| Formula | Symmetry | Case | Method | Result | measured |
|---|---|---|---|---|---|
| indium yttrium scandium nitride In4YSc3N8 | P3m1 | - | PBEsol | mean atomic volume 15.2 Å^3/atom | - |
| Hf2GeSiO8 | I-4 | - | PBEsol | wavenumber of the lowest-lying optical phonon at the Brillouin zone centre (negative if imaginary) 139.5 cm^-1; relative permittivity εr (electronic contribution, averaged over directions) 4.507; orientationally averaged refractive index in the long-wavelength limit 2.123; Δn (ne − no) -0.040 | - |
| indium gallium magnesium oxide InGaMgO4 | R3m | uniaxially strained by +0.5% along [0001] | PBEsol | mean ε_trans -0.148 % | - |
| strontium tin sulfide SrSnS3 | Pnma | - | PBE+D3(BJ) | calculated band-gap energy 0.64 eV | - |
| hafnium tantalum titanium oxide HfTaTi2O8 | Pmmm | - | PBEsol | mean atomic volume 11.3 Å^3/atom | - |
| hcp Pd | P63/mmc | - | PBE | DOS within ~0.2 eV of EF 2.319 states/eV per atom; mean Fermi velocity ⟨vF⟩ 2.508 10⁵ m/s | - |
| filled skutterudite CeRu4P12 | - | - | PBE+U | calculated smallest direct gap 0.205 eV | band gap = 0.09 eV (filled skutterudite, resistivity) |
| palladium nickel silicide PdNi3Si4 | Pm | uniaxially strained by -1% along [001] | PBE | calculated band-gap energy 0.00 eV | - |
| hafnium titanium nitride HfTiN | Cmmm | uniaxially strained by -1% along [100] | optB88-vdW | DOS within ~0.2 eV of EF 0.459 states/eV per atom; strain energy Es 1.414 meV/atom; axial stress under uniaxial loading (tensile positive) -3.261 GPa | - |
| rocksalt CsCl | - | - | rSCAN | mean atomic volume 42.8 Å^3/atom | volume = 43.24 Å³/atom (diffraction) |
| iron nitride Fe4N | P-43m | - | rSCAN | DOS within ~0.2 eV of EF 1.149 states/eV per atom | - |
| Fe2Co3Pt3 | P4mm | - | EAM (force field) | mean atomic volume 12.4 Å^3/atom | - |
| C2Si | P3m1 | - | PBEsol | mean atomic volume 8.9 Å^3/atom | - |
| gold silver indium antimonide AuAg8In2Sb | Amm2 | - | MACE-MPA-0 (machine-learned potential) | heat of formation -0.01 eV per atom | - |
| β-Si3N4 | - | - | SevenNet-l3i5+D3(BJ) (machine-learned potential) | mean atomic volume 10.4 Å^3/atom | volume = 10.40 Å³/atom (295 K, diffraction) |
| hafnium zirconium titanium nitride Hf3ZrTi2N6 | C2/m | - | r2SCAN | a-axis length 9.952 angstrom; unit-cell edge length b 4.458 angstrom; length of lattice vector c 6.286 angstrom; density 10.12 g/cc; average nearest-neighbour interatomic distance 2.176 angstrom; interaxial angle β in the conventional cell 108.3 degrees | - |
| Ba2LaCu2NbO8 | P4/mmm | - | MACE-MPA-0 (machine-learned potential) | wavenumber of the lowest-lying optical phonon at the Brillouin zone centre (negative if imaginary) 35.47 cm^-1 | - |
| WS2 | P21/c | -2% uniaxial strain along [001] | PW91 | DOS within ~0.4 eV of EF 0.246 states/eV per atom | - |
| perovskite KMgF3 | Pm-3m | +3% biaxial strain in the (001) plane, other dimensions held | PBEsol | wavenumber of the lowest-lying optical phonon at the Brillouin zone centre (negative if imaginary) 118.5 cm^-1; relative permittivity εr (electronic contribution, averaged over directions) 2.088; orientationally averaged refractive index in the long-wavelength limit 1.445; Δn (ne − no) -0.003 | unstrained KMgF3 (Pm-3m): refractive index = 1.392 (at 589 nm); unstrained KMgF3 (cubic perovskite, Pm-3m): electronic permittivity = 2.04 |
| intermetallic MgCu | P4mm | - | PBEsol | mean atomic volume 15.5 Å^3/atom | - |
| lithium tungsten oxide Li2WO4 | Fd-3m | - | optB88-vdW | mean atomic volume 11.0 Å^3/atom | Li2WO4 (C2/c): volume = 10.36 Å³/atom (diffraction) |
| Ge2Ga2Te5 | P-3m1 | -2% biaxial strain in the (0001) plane | LDA | mean in-plane normal stress in the tension-positive convention -1.976 GPa | - |
| magnesium zinc oxide Mg3ZnO4 | P3m1 | - | PBE | calculated band-gap energy 2.12 eV | - |
| cubic perovskite CaVO3 | - | at 9 GPa | LDA | calculated band-gap energy 0.00 eV | - |